DFT results

* Pt2BrCl3 (space group Cmc21): HSE06 calculated smallest direct gap 3.15 eV, calculated electronic band gap E$_g$ with SOC included 2.87 eV, mass density 5.12 g/cc, decomposition energy (negative if stable) 4 meV per atom
* Y3RuO7 (space group C2221): HSE06 calculated smallest direct gap 2.45 eV, calculated electronic band gap E$_g$ with SOC included 2.24 eV
* Li11Mg2Ga5Al6O24 (space group C2/m): r²SCAN calculated smallest direct gap 5.69 eV
* Ag2 Hg1 Se4 Si1 (space group No. 7): HSE06 calculated smallest direct gap 1.40 eV, calculated electronic band gap E$_g$ with SOC included 1.34 eV
* polar orthorhombic hafnium(IV) oxide (space group No. 29): HSE06 calculated smallest direct gap 6.33 eV, calculated electronic band gap E$_g$ with SOC included 6.05 eV; vs measured: HfO2 (monoclinic, P21/c): smallest direct gap = 5.61 eV (powder, 300 K, diffuse reflectance), band gap = 5.7 eV
* Be4 O5 Sr1 (space group No. 35): HSE06 calculated smallest direct gap 5.24 eV
* 1T-stannic selenide: HSE06 calculated smallest direct gap 1.84 eV, calculated electronic band gap E$_g$ with SOC included 1.21 eV; vs measured: smallest direct gap = 1.62 eV (CdI2 type, single crystal, 300 K, forbidden direct transitions, optical absorption edge), band gap = 1.0 eV (CdI2 type (C6), indirect)
* Al1 Ga1 Se3 (space group No. 9): HSE06 calculated smallest direct gap 2.43 eV
* ordered Ga$_{0.75}$Al$_{0.25}$N (space group No. 121): HSE06 calculated smallest direct gap 3.62 eV, calculated electronic band gap E$_g$ with SOC included 3.61 eV; vs measured: Ga0.75Al0.25N (alloy): optical gap = 4.2 eV (film, nanostructure, 10 K, approximate absorption edge, waveguide layer in GaN quantum dot heterostructure, photoluminescence excitation); Ga0.75Al0.25N (alloy, P63mc): band gap = 3.95 eV (film, 106 nm, 300 K, spectroscopic ellipsometry)
* O4 Pm2 Se1 Si1 (space group No. 57): HSE06 (remark: 4f levels left out) calculated smallest direct gap 3.70 eV, calculated electronic band gap E$_g$ with SOC included 3.62 eV
* Gd2 O7 Pb1 Zr1 (space group No. 74): HSE06 calculated smallest direct gap 3.60 eV
* B2 Bi1 K1 O6 (space group No. 148): HSE06+D3 calculated smallest direct gap 4.17 eV, calculated electronic band gap E$_g$ with SOC included 3.51 eV, mass density 4.68 g/cc, decomposition energy (negative if stable) 74 meV per atom